How well do first-principles methods describe Cs3TlF6 (I4/mmm)?

Volume: expt.: 22.22 Å³/atom (diffraction) | calculated: LDA 21.98 Å³/atom; SevenNet-l3i5+D3(BJ) (machine-learned potential) 24.77 Å³/atom; r2SCAN 24.43 Å³/atom; PBEsol 24.28 Å³/atom
Lattice constant c: expt.: 9.64 Å (diffraction) | calculated: r2SCAN 10.34 Å
Lattice constant a: expt.: 6.79 Å (diffraction) | calculated: r2SCAN 6.867 Å